DFT results

## SiO₂ in C2, no. 5, Al_{Si} (site 3 of 4), doped with 12.5% aluminum
DFT-LDA results
cell spin magnetic moment: 1 μ_B
largest atomic spin magnetic moment: 0.253 μ_B

## L12 Ni3Pd in Pm-3m, (111) surface, 6.3 Å film
WC results
net spin moment: 0.66 Bohr magnetons per atom

## SnMoS₄ in Cm, no. 8, two-dimensional crystal, N = 2 layers
PBE+D3(BJ) results
mean NN distance: 2.442 Å
z_max − z_min of the atomic positions: 8.882 Å
average layer spacing d_avg: 5.720 Å

## NbSiC2 in R3m, (11-20) surface, 4.8 Å film
DFT (PBEsol) results
workfunction: 4.33 eV

## FePd(112̄0) surface in R3̄m, no. 166, film 5.4 angstroms in thickness
DFT-LDA results
net spin moment: 1.66 Bohr magnetons per atom

## TaNbN in P3m1, no. 156
DFT (PBEsol) results
density of states N(E) averaged over approximately EF ± 0.4 eV: 0.417 states/eV per atom

## Ag₂BrCl in P4/mmm, no. 123
PET-OMAD-S+D3(BJ) (machine-learned potential) results
energy relative to the composition-weighted average of AgCl and AgBr in their Fm3̄m forms: 6.403 meV per atom

## alpha-GaN(101̄0) surface, film 11.2 angstroms in thickness
PW91 results
remark: doubtful: it includes the strain energy of another functional's geometry
E_surf: 1.54 J/m^2

## FeCo₂(0001) surface in P3̄m1, no. 164, film 6.1 angstroms in thickness
DFT (PBE) results
calculated bandgap energy: 0.00 eV

## Ru₂Co₂Pt₃Ge₂Si₂ in P3m1, no. 156
DFT (PBEsol) results
net spin moment: 0.19 Bohr magnetons per atom

## Bi₄Se₅Te in C2/m, no. 12, two-dimensional crystal, N = 2 layers
HSE06@PBE results
calculated lowest direct bandgap: 0.913 eV

## InAlO₃ in P6₃/mmc, no. 194, neutral V_{Al}, periodic cell with 30 atoms
DFT (PBEsol) results
cell spin magnetic moment: 2.998 μ_B
largest atomic spin magnetic moment: 0.457 μ_B

## RuVO₄(010) surface in P2₁/c, no. 14, film 7.2 angstroms in thickness
DFT (PBEsol) results
workfunction: 5.41 eV

## NaH₂As₃O₉ in P1̄, no. 2, neutral V_{H} (site 2 of 2), periodic cell with 30 atoms
DFT (PBEsol) results
mean radial shift ⟨Δr⟩ of the defect's first neighbours (negative if inward): 0.007 Å
largest atomic shift in the host crystal: 0.087 Å

## Ru₂ZnSi(110) surface in P4/mmm, no. 123, film 4.1 angstroms in thickness
PET-OMAD-S (machine-learned potential) results
E_surf: 2.13 J/m^2

## vacancy-ordered double perovskite Rb2SnBr6 in Fm-3m
r2SCAN meta-GGA results
calculated largest gap near EF: 2.520 eV
calculated occupied-unoccupied gap: 1.645 eV

## AgTa₂Sb₃ in P4̄m2, no. 115, Pt_{Ag}, 1/4 substitution
r2SCAN meta-GGA results
remark: doubtful: it includes the strain energy of another functional's geometry
energy of substitution: -1.32 eV

## Cd₉ZnHg₂S₁₂ in Cm, no. 8
DFT (PBE) results
conduction-band effective mass: 0.11 m0

## vacancy-ordered double perovskite Cs2PtBr6 in Fm-3m, (110) surface, 11.3 Å film
DFT (PBEsol) results
calculated lowest direct bandgap: 1.284 eV
experiment: bulk Cs2PtBr6 (Fm-3m): optical gap = 1.88 eV (powder)

## H₅As₃O₁₀ in P1̄, no. 2, neutral V_{O} (site 2 of 5), 36-atom cell, μi = μi(pure element)
r2SCAN+D3(BJ) results
formation energy: 2.85 eV

## InGaSSe in P3m1, no. 156, two-dimensional crystal, N = 2 layers
PBE+D3 results
remark: doubtful
ionization potential: 5.47 eV

## θ-TaN, neutral V_{N}, N-rich case, periodic cell with 36 atoms
PET-OMAD-S (machine-learned potential) results
formation energy: 4.18 eV

## HfSn2GeO8 in P-1
SCAN results
remark: doubtful: it includes the strain energy of another functional's geometry
energy relative to the composition-weighted average of HfSn₃O₈ and HfGe₃O₈ in their C2/m forms: 15.98 meV per atom

## KS in P6̄2m, no. 189, neutral V_{S} (site 1 of 2), S-rich case, periodic cell with 36 atoms
PET-OMat-S (machine-learned potential) results
formation energy: 0.95 eV